DFT results

When TiWC (P3m1) is calculated with DFT-r2SCAN, the bulk modulus K is 257 GPa. When cubic Laves phase HfW₂ (uniaxial strain ε = +0.5% along [111]) is calculated with DFT-PBEsol, the basal-plane ρ_e-ph at 300 K is 11.04 uOhm cm, the c-axis ρ_e-ph at 300 K is 11.10 uOhm cm, the electron-phonon mass enhancement parameter λ is 0.211 and the electron mean free path at 300 K is 15.16 nm. When Ti2NbCN2 (I4/mmm) is calculated with DFT-PBEsol, the wavenumber of the lowest-lying optical phonon at the Brillouin zone centre (negative if imaginary) is 209.0 1/cm, the basal-plane ρ_e-ph at 300 K is 14.64 uOhm cm, the c-axis ρ_e-ph at 300 K is 29.57 uOhm cm, the electron-phonon mass enhancement parameter λ is 0.583 and the electron mean free path at 300 K is 5.040 nm. We ran DFT-PBE on TiRuAgCu (I-4m2) and found that its ΔH_f is -0.10 eV atom⁻¹. In experiments on CaS (Fm-3m), the smallest direct gap is 5.34 eV. When rock-salt CaS is calculated with GW (G₀W₀@PBE), the calculated smallest valence-to-conduction band gap at the same k-point is 5.019 eV. We ran DFT-r2SCAN on CaNi₂P₂ (I4/mmm) and found that its atomic volume is 14.1 Å³/atom. In the lab, unstrained GaAs (zincblende, F-43m) shows a band gap of 1.4 eV. When zinc-blende GaAs (F-43m) (-4.5% biaxial strain in the (001) plane) is calculated with GW (G₀W₀@PBE), the calculated smallest valence-to-conduction band gap at the same k-point is 1.534 eV. When L12 LaPd3 (Pm-3m) is calculated with PET-OMAD-S (machine-learned potential), the bulk modulus K is 235 GPa. We ran GFN1-xTB (tight binding) on GeSiC₂ (P4̄m2) (+1% biaxial strain parallel to (100)) and found that its total energy per atom referenced to zero strain is 3.028 meV/atom and its avg. in-plane stress (+ = tension) is 4.058 GPa. In the lab, unstrained LiF (Fm-3m) shows a band gap of 13.6 eV (direct, at zone centre). When LiF (Fm3̄m) (+3% uniaxial deformation along [001], cell otherwise fixed) is calculated with DFT-PBEsol, the calculated band-gap energy is 8.78 eV. When MoTaCN (P4/mmm) is calculated with DFT-PBE, the DOS near E_F (about ±0.2 eV) is 0.545 states/eV per atom and the average v_F is 6.295 10⁵ m/s. When ScAlNAs (P3m1) (lattice parameters set to GaAlNAs values) is calculated with DFT-PBEsol (remark: doubtful: the gap is so narrow that the bands may be crossed or inverted), the calculated smallest valence-to-conduction band gap at the same k-point is 0.722 eV.